Simulation summary

compound & symmetry & case & method & remark & calculated Eg (direct) [eV] & experimental value \\
\hline
Ba1 Cl2 & Pnma & -1.5% biaxial strain in the (100) plane & HSE & - & 6.158 & - \\
Cd1 Hg1 S4 Zn2 & P3m1 & - & HSE06@PBE & - & 1.594 & - \\
As1 Ga2 In1 P2 & P3m1 & at 2 GPa & GW (G0W0 from PBE) & - & 0.779 & - \\
O5 Sb1 Ta1 & I4mm & at 8 GPa & HSE06@PBE & - & 3.975 & - \\
La1 O3 Sc1 & P3m1 & at 8 GPa & GW (G0W0 from PBE) & - & 5.704 & La1 O3 Sc1 (Pnma) at ambient pressure: band gap = 6.0 eV (onset of optical conductivity) \\
ordered Ge0.75Si0.25O2 & P2 & +4.5% uniaxial strain along [100] & GGA-PBE & - & 1.906 & - \\
Ba4 Hf1 O12 Ti2 Zr1 & Amm2 & - & HSE & - & 3.904 & - \\
Bi1 Sb1 Sn1 Te4 & - & 2D form, +1% uniaxial strain in its plane, at right angles to a shortest lattice vector & LAK & - & 0.861 & - \\
Al1 As2 Br2 Nb1 & - & 2D form & HSE06@PBE & - & 1.381 & - \\
Ca3 In2 N4 & C2/c & - & HSE06@PBE & - & 1.780 & - \\
Mo1 S2 Te2 W1 & P-6m2 & - & PBE+D3(BJ) & doubtful: the gap is so narrow that the bands may be crossed or inverted & 0.375 & - \\
As3 Ga2 In4 P3 & Cm & -2% uniaxial strain along [001] & GGA-PBEsol & - & 0.245 & - \\
Se & P3121 & - & SCAN & - & 0.746 & smallest direct gap = 1.95 eV (at an unstated temperature) \\
Cd1 H4 Mg1 O4 & C2/m & - & HSE06@PBE & - & 4.633 & - \\
N2 O1 Ti2 & Cmc21 & +3.6% shear strain between [100] and [001] & DFT-LDA & - & 2.065 & - \\
rock-salt CaS & - & +1.5% biaxial strain in the (001) plane, other dimensions held & PBE0 & - & 5.077 & unstrained CaS (NaCl type, Fm-3m): smallest direct gap = 5.34 eV (single crystal, 2 K, direct gap at X point) \\